Calculated properties

1. Sr4Cd (Pm-3m): HSE06 average volume per atom 54.9 A^3/atom
2. La<sub>2</sub>Ni<sub>3</sub>Si (P-6m2): r²SCAN+SOC average volume per atom 19.7 A^3/atom
3. MgScCu<sub>4</sub> (F-43m): r²SCAN-L average volume per atom 14.5 A^3/atom
4. Cs<sub>2</sub>GeP<sub>2</sub> (Ibam), (100) in-plane biaxial strain of -2.4%: r²SCAN+SOC average volume per atom 33.7 A^3/atom
5. ordered Sn<sub>0.25</sub>Si<sub>0.75</sub>O<sub>2</sub> (Cmmm): PET-OMAD-S (machine-learned potential) average volume per atom 8.9 A^3/atom
6. In<sub>2</sub>STe<sub>2</sub> (Imm2): PBEsol average volume per atom 32.1 A^3/atom
7. Li2InGaSe4 (I-4): r²SCAN+D3(BJ) average volume per atom 24.3 A^3/atom
8. Co3N (P-6m2): PBEsol average volume per atom 9.2 A^3/atom
9. NiRh3Zr8 (P422): PBEsol average volume per atom 18.8 A^3/atom
10. alpha-NaAlO<sub>2</sub>: PBEsol+U average volume per atom 9.5 A^3/atom
11. SiO<sub>2</sub> (Ibam): PBEsol average volume per atom 13.4 A^3/atom; vs expt.: SiO2 (P3221): volume 12.57 Å³/atom (diffraction)
12. ZrRuFeGe (F-43m): r²SCAN+rVV10 average volume per atom 14.2 A^3/atom